formula & symmetry & system & measured & functional & result \\
\hline
HfSnO$_4$ & P2$_1$/c & - & - & DFT (r2SCAN) & lattice parameter a 5.784 Å; b 4.797 Å; lattice parameter c 5.770 Å; density 8.093 g/cm³; mean NN distance 2.064 Å; lattice angle β of the conventional cell 112.2 deg \\
CuSi$_2$P$_3$ & Imm2 & - & - & DFT (r2SCAN) & lattice parameter a 3.680 Å; b 11.02 Å; lattice parameter c 5.266 Å; density 3.306 g/cm³; mean NN distance 2.234 Å; shortest Cu nearest-neighbour distance 2.258 Å \\
BaSiF6 & R-3m & +2% uniaxial strain along [0001] & unstrained BaSiF6 (R-3m): a = 7.185, c = 7.01 Å (298 K, X-ray powder diffraction), density = 4.29 g/cm³ (294 K) & hybrid DFT (HSE06) & lattice parameter a 7.221 Å; lattice parameter c 7.156 Å; density 4.307 g/cm³; mean NN distance 1.833 Å; shortest Ba nearest-neighbour distance 2.809 Å; distance from Ba to its farthest first-shell neighbor 2.918 Å \\
Al$_4$BAs$_3$Sb$_2$ & R3m & under 1 GPa & - & DFT (r2SCAN) & lattice parameter a 4.030 Å; lattice parameter c 49.85 Å; density 4.172 g/cm³; mean NN distance 2.403 Å; shortest As nearest-neighbour distance 2.071 Å; distance from As to its farthest first-shell neighbor 2.460 Å \\
ordered Cd$_{0.5}$Mg$_{0.5}$S & Pmn2$_1$ & -1.2% [001] uniaxial strain & - & DFT (r2SCAN) & lattice parameter a 4.101 Å; b 8.194 Å; lattice parameter c 5.695 Å; density 3.485 g/cm³; mean NN distance 2.470 Å; shortest S nearest-neighbour distance 2.443 Å \\
Sr8RuIr3 & Pm-3m & +1% uniaxial strain along [111] & - & DFT (r2SCAN) & lattice parameter a 7.226 Å; density 6.069 g/cm³; mean NN distance 3.119 Å; shortest Ru nearest-neighbour distance 3.126 Å; distance from Ru to its farthest first-shell neighbor 3.168 Å; mean ε$_{trans}$ -0.408 % \\
4H(a)-TaSe$_2$ & - & - & a = 3.43 Å (4Ha), density = 8.665 g/cm³ (4Ha) & r2SCAN+D3(BJ) & lattice parameter a 3.448 Å; lattice parameter c 25.69 Å; density 8.511 g/cm³; mean NN distance 2.591 Å; shortest Se nearest-neighbour distance 2.589 Å; distance from Se to its farthest first-shell neighbor 2.594 Å \\
SrCaTi2N4 & P4mm & - & - & hybrid DFT (HSE06) & lattice parameter a 3.822 Å; lattice parameter c 7.600 Å; density 4.181 g/cm³; mean NN distance 2.036 Å \\
chalcopyrite MgSiP$_2$ & - & - & a = 5.72, c = 10.12 Å (chalcopyrite, 298 K), density = 2.3 g/cm³ (chalcopyrite, 298 K, X-ray) & DFT (r2SCAN) & lattice parameter a 5.722 Å; lattice parameter c 10.19 Å; density 2.276 g/cm³; mean NN distance 2.326 Å; shortest Si nearest-neighbour distance 2.253 Å; distance from Si to its farthest first-shell neighbor 2.253 Å \\
Y$_2$AuZn & Pm & - & - & DFT (r2SCAN) & lattice parameter a 3.745 Å; b 4.589 Å; lattice parameter c 5.614 Å; density 7.777 g/cm³; mean NN distance 2.927 Å; lattice angle β of the conventional cell 103.1 deg \\
LaAgMo$_2$O$_8$ & I-4 & under 15 GPa & - & DFT (r2SCAN) & lattice parameter a 5.182 Å; lattice parameter c 10.88 Å; density 6.442 g/cm³; mean NN distance 1.872 Å; shortest Ag nearest-neighbour distance 2.375 Å; distance from Ag to its farthest first-shell neighbor 2.429 Å \\
Y$_2$Ir$_2$In & Immm & - & - & DFT (r2SCAN) & lattice parameter a 4.380 Å; b 5.893 Å; lattice parameter c 8.320 Å; density 10.47 g/cm³; mean NN distance 2.764 Å; shortest Ir nearest-neighbour distance 2.568 Å \\
TiPd$_7$ & I4/mmm & - & - & DFT (r2SCAN) & lattice parameter a 3.902 Å; lattice parameter c 15.61 Å; density 11.08 g/cm³; mean NN distance 2.724 Å; shortest Ti nearest-neighbour distance 2.712 Å; distance from Ti to its farthest first-shell neighbor 2.759 Å \\
zinc blende AlP & - & - & a = 5.463 Å (298 K), density = 2.4 g/cm³ (cubic, 300 K) & DFT (r2SCAN) & lattice parameter a 5.479 Å; density 2.341 g/cm³; mean NN distance 2.372 Å; minimum Al–neighbor distance d$_{min}$ 2.372 Å \\
ordered Sn$_{0.6}$Si$_{0.3}$Ge$_{0.1}$ & R3m & under 6 GPa & - & DFT (r2SCAN) & lattice parameter a 4.219 Å; lattice parameter c 51.83 Å; density 5.420 g/cm³; mean NN distance 2.521 Å; shortest Si nearest-neighbour distance 2.347 Å; distance from Si to its farthest first-shell neighbor 2.565 Å \\
NbGa & Cmcm & - & - & DFT (r2SCAN) & lattice parameter a 3.543 Å; b 9.926 Å; lattice parameter c 3.748 Å; density 8.197 g/cm³; mean NN distance 2.540 Å; shortest Nb nearest-neighbour distance 2.637 Å \\
Cd$_2$GeSe$_4$ & I-42m & (001) in-plane biaxial strain of +2.4% & - & DFT (r2SCAN) & lattice parameter a 6.314 Å; lattice parameter c 10.23 Å; density 4.997 g/cm³; mean NN distance 2.454 Å; shortest Se nearest-neighbour distance 2.367 Å; distance from Se to its farthest first-shell neighbor 2.669 Å \\
LiMgInO$_3$ & Imm2 & - & - & DFT (r2SCAN) & lattice parameter a 3.097 Å; b 4.269 Å; lattice parameter c 9.279 Å; density 5.254 g/cm³; mean NN distance 2.128 Å \\
SrCdCu$_4$O$_6$ & Pmm2 & - & - & DFT (r2SCAN) & lattice parameter a 3.964 Å; b 10.74 Å; lattice parameter c 3.531 Å; density 6.076 g/cm³; mean NN distance 1.967 Å; shortest Cd nearest-neighbour distance 2.199 Å \\
Si5C3 & I-42m & - & - & DFT (r2SCAN) & lattice parameter a 4.646 Å; lattice parameter c 9.208 Å; density 2.948 g/cm³; mean NN distance 1.964 Å \\
Be$_4$Te$_3$O & P-43m & - & - & DFT (r2SCAN) & lattice parameter a 5.214 Å; density 5.094 g/cm³; mean NN distance 2.046 Å \\
ordered MgSe$_{0.5}$Te$_{0.5}$ & I-42d & - & - & DFT (r2SCAN) & lattice parameter a 6.203 Å; lattice parameter c 12.36 Å; density 3.565 g/cm³; mean NN distance 2.637 Å; shortest Se nearest-neighbour distance 2.588 Å; distance from Se to its farthest first-shell neighbor 2.588 Å \\
SrTe & P63/mmc & -1.2% uniaxial strain along [11-20] & unstrained SrTe (rock-salt, Fm-3m): density = 4.83 g/cm³ & DFT (r2SCAN) & lattice parameter a 4.667 Å; lattice parameter c 8.130 Å; density 4.701 g/cm³; mean NN distance 3.363 Å; shortest Te nearest-neighbour distance 3.363 Å; distance from Te to its farthest first-shell neighbor 3.372 Å \\
Sr$_2$CuO$_3$ & Immm & - & a = 12.709, b = 3.914, c = 3.499 Å (orthorhombic, linear Cu-O chains, powder X-ray diffraction, on the paper's own axes) & DFT (r2SCAN) & lattice parameter a 3.510 Å; b 3.929 Å; lattice parameter c 12.59 Å; density 5.486 g/cm³; mean NN distance 2.133 Å; average distance from Cu to its 4 nearest neighbors 1.952 Å \\